Crystal; Space group; System; Method; Remark; Result; measured
Hf3TaV2; P4mm; -; PBEsol; -; mean atomic volume 18.0 Å^3/atom; -
ZrSi2C3; Pmm2; -; HSE06; -; mean atomic volume 12.2 Å^3/atom; -
CdHgTe2; Pmn21; at 1 GPa; r²SCAN; -; mean atomic volume 34.5 Å^3/atom; -
LiScNiSi; F-43m; -; BLYP; doubtful: the differences between the cells may be largely numerical noise or rounding; lowest zone-center optical phonon frequency (negative if imaginary) 187.2 cm⁻¹; -
NaLi2AsBr6; R-3; -; HSE06; -; calculated band gap Eg 3.91 eV; -
α-Ti3C2Si; -; -; rev-vdW-DF2; -; density of states within about 0.4 eV of the Fermi energy 0.312 states/eV per atom; -
AlIn3N2PAs; P1; -; PET-MAD-S 1.6 (machine-learned potential); without LO-TO splitting; ω_max(Γ) 633 cm⁻¹; -
IrGe; P6_3/mmc; -; MS1; -; enthalpy of formation -0.28 eV atom⁻¹; IrGe (Pnma): formation enthalpy = -66.21 kJ/mol (direct synthesis calorimetry)